formula	symmetry	system	theory	remark	result	experiment
monoclinic Cu4Ag3(010) slab	Cm, #8	thickness t = 6.9 Å	DFT-PBEsol	-	theoretical band gap 0.0 eV	-
monoclinic AuKCl2(100) slab	C2/m, #12	thickness t = 16.3 Å	DFT-PBEsol	doubtful	distance between the film's outermost nuclei 14.08 Å	-
tetragonal Sn3InLa12	P4/mmm, #123	As_Sn (site 1 of 2), 1 out of 6	DFT-PBEsol	-	substitution energy -0.3 eV	-
Hf2Fe3Sn	P63/mmc	(10-10) surface, 13.1 Å film	hybrid DFT (HSE06)	-	theoretical band gap 0.0 eV	-
ErTiGe	P4/nmm	-	optPBE-vdW	-	magnetic moment 0.9 μB/atom	saturation moment per atom 2.767 μB (polycrystal, in a saturating field, 2 K, magnetisation isotherm up to 7 T)
cubic SnZnBa2	Fm-3m, #225	-	DFT (r2SCAN)	-	lattice constant a 8.385 Å	-
monoclinic Zn2Cu2Au2Pd(001) slab	C2/m, #12	thickness t = 6.3 Å	optB88-vdW	-	density of states within about 0.2 eV of the Fermi level 0.353 states/eV per atom	-
monoclinic CdGePAs(010) slab	Cc, #9	thickness t = 16.5 Å	hybrid DFT (HSE06)	-	electron affinity 4.2 eV	-
monoclinic ordered Hf0.25Zr0.5Ti0.25S2	Pm, #6	isolated sheet, 1 layer thick	HSE06+D3	-	electron affinity 5.3 eV	-
WMoTe4	Pmn21	sheet, 1 layer	r2SCAN+D3(BJ)	-	mean distance to the nearest neighbour 2.738 Å; height between the outermost atoms 4.130 Å; lattice constant a 3.478 Å; lattice constant b 6.296 Å	-
ZrSn3Te7S	Pm	-	MACE-MPA-0 (machine-learned potential)	doubtful: it includes the strain energy of another functional's geometry	formation energy -0.3 eV/atom	-
orthorhombic WVGeSi3	Amm2, #38	-	DFT-PBEsol	-	density of states within about 0.2 eV of the Fermi level 0.333 states/eV per atom	-
orthorhombic PbTi2Ba3O9	Amm2, #38	neutral V_Ba (site 1 of 2), 30-atom supercell	DFT (r2SCAN)	-	largest spin moment on one atom 0.713 μB	-
monoclinic Ga2In4PAs5	C2, #5	Ti_In (next to 3 As and 1 P), 1 out of 12	DFT (LDA)	doubtful: it includes the strain energy of another functional's geometry	substitution energy 0.3 eV	-
cubic ZnAuGe(110) slab	F-43m, #216	thickness t = 10.7 Å	optB88-vdW	doubtful: it includes the strain energy of another functional's geometry	surface energy 1.0 J/m2	-
BaSrCdHg3	R3m	-	PET-OMAD-S (machine-learned potential)	-	volume 28 Å³/atom	-
rhombohedral indium(III) oxide(0001) slab	-	thickness t = 4.9 Å	DFT-PBEsol	-	theoretical smallest direct gap 1.210 eV	bulk In2O3 (cubic bixbyite, Ia-3): band gap 2.7 eV (single crystal, photoemission)
tetragonal SnHfSr2O6	I4/m, #87	Pb_Sn, 1 out of 4	DFT (LDA)	doubtful: it includes the strain energy of another functional's geometry	substitution energy 3.1 eV	-
PbO	Pnma	sheet, 4 layers	rev-vdW-DF2	doubtful	electron effective mass 0.26 m_e	-
tetragonal CrMo4	I4/m, #87	-	hybrid DFT (HSE06)	-	density of states within about 0.2 eV of the Fermi level 0.466 states/eV per atom	-
Ca5Ir3O12	P-62m	Pb substituting for Ir, 1 in 6	optB88-vdW	-	density of states within about 0.4 eV of the Fermi level 0.558 states/eV per atom	-
Pd12InSb3	P4/mmm	Sn substituting for Sb (site 1 of 2), 1 in 6	r2SCAN+SOC	-	density of states within about 0.4 eV of the Fermi level 0.382 states/eV per atom	-
rosiaite-type calcium metaantimonate	-	-	MACE-MPA-0 (machine-learned potential)	-	volume 14 Å³/atom	volume 13.27 Å³/atom (294 K, diffraction)
ScInAlN3	P2/m	Pb substituting for Al, 1 in 4	DFT (r2SCAN)	-	theoretical gap between filled and empty levels 0.000 eV	-